Computed values

Q: What does DFT-LDA give for CrFeS2 in P-3m1?
A: The calculated bandgap energy is 0.00 eV.

Task: estimate the PBEsol0 result for the (110) surface of NbP (niobium phosphide) in I4<sub>1</sub>md (4.7 Å film).
Answer: calculated bandgap energy 0.00 eV
In experiments on bulk NbP (I41md), the band gap is 0 eV (a metal, no gap).

Q: What does HSE06 hybrid DFT give for Na2S in Pnma?
A: The calculated bandgap energy is 3.15 eV.

Task: estimate the B3LYP result for AlInO<sub>3</sub> (aluminum indium oxide) in R3c.
Answer: calculated bandgap energy 4.47 eV

Task: estimate the HSE06 hybrid DFT result for Si<sub>2</sub>As<sub>3</sub>PO<sub>14</sub> in P1.
Answer: calculated bandgap energy 4.67 eV

Q: What does RPBE give for Ca<sub>2</sub>TiNbO<sub>6</sub> (calcium titanium niobium oxide) in P4/mmm?
A: The calculated bandgap energy is 0.00 eV.

Q: What does DFT (PBE) give for the (001) surface of Ni-Al compound Ni<sub>3</sub>Al<sub>4</sub> in C2/m (13.7 Å film)?
A: The calculated bandgap energy is 0.00 eV.

Q: What does DFT-LDA give for a two-dimensional structure of NbSSe in Pm (1 layer)?
A: The calculated bandgap energy is 0.00 eV.